Simulation summary

magnesium scandium hafnium nitride (MgSc₂HfN₄) (P2/m, No. 10), +3% uniaxial strain along [100] | r²SCAN | mean atomic volume: 11.5 A^3/atom
KSrP (F-43m) | PBEsol (remark: without LO-TO splitting) | ω_max(Γ): 192 cm^-1
indium gallium aluminum phosphide (In₄GaAlP₆) (P3m1, No. 156) | PBEsol (remark: doubtful) | orientationally averaged electronic relative permittivity ε_r,∞: 10.36 | average κ_L at 300 K: 28.13 W/mK | phonon thermal conductivity κ_ph in the plane normal to c at 300 K: 31.69 W/mK | κ_ph ∥ c at 300 K: 21.02 W/mK | average lattice thermal conductivity of the isotopically pure crystal at 300 K: 28.36 W/mK | polarization-averaged long-wavelength refractive index: 3.218
lead magnesium sulfide (Pb₄MgS₅) (R-3m, No. 166), at 1 GPa | PBEsol | mean atomic volume: 23.7 A^3/atom
Se₂Te (Cmmm, No. 65) | r2SCAN+D3(BJ) | density: 5.370 g/cm^3 | average distance from each atom to its closest neighbor: 2.712 Å | lattice constant a: 5.319 Å | b-axis length: 8.474 Å | unit-cell edge length c: 3.918 Å | shortest Te nearest-neighbor distance: 2.793 Å
AsBr₄Fr₂I (I4mm, No. 107), on the lattice of Fr2PIBr4 | r²SCAN | low-frequency dielectric constant: 7.4
strontium oxide (SrO) (P4/nmm, No. 129) | rVV10 | computed band gap: 2.83 eV; vs experimental value: SrO (phase not stated): band gap 5.7 eV (indirect, approximate)
MgZn3O4 (Cmmm) | LDA (VWN) | computed band gap: 1.34 eV; vs experimental value: MgZn3O4 (alloy, P63mc): band gap 3.83 eV (film, optical absorption)
AsF₆NS₂ (C2/m, No. 12), at 1.5 GPa | PET-OMat-S+D3(BJ) (machine-learned potential) | mean atomic volume: 14.8 A^3/atom
Hg₃Mg₃S₅Te (P3m1, No. 156), on the lattice of Cd3Mg3S5Te | r²SCAN (remark: without LO-TO splitting) | ω_max(Γ): 382 cm^-1
barium scandium oxide (Ba₂ScO₃) (Immm, No. 71) | PBEsol | mean density of states in a window of roughly ±0.2 eV centred on E_F: 0.136 states/eV per atom
GeSSe (P2₁/c, No. 14) | rVV10 | mean atomic volume: 26.3 A^3/atom
vanadium silicide (VSi₂) (Fddd, No. 70), -1.5% biaxial strain in the (100) plane | PBEsol | lowest q = 0 optical phonon frequency ν_opt (minus sign if imaginary): 199.9 cm^-1
ZrNbRu2 (P4/mmm) | LDA | mean density of states in a window of roughly ±0.2 eV centred on E_F: 0.944 states/eV per atom | average v_F: 2.926 10⁵ m/s
Ge₂PbSSe₂ (P-3m1, No. 164) | PET-MAD-S 1.6 (machine-learned potential) | elastic tensor component C44: 48.31 GPa | Hill-averaged Poisson ratio: 0.256 | speed of sound (longitudinal, polycrystalline): 4.003 km s⁻¹ | speed of sound (shear waves, polycrystal): 2.291 km s⁻¹ | Debye temperature from elastic constants: 263.3 K
AsPSnZn (R3m, No. 160) | PET-OMAD-S (machine-learned potential) | E_form: -0.14 eV per atom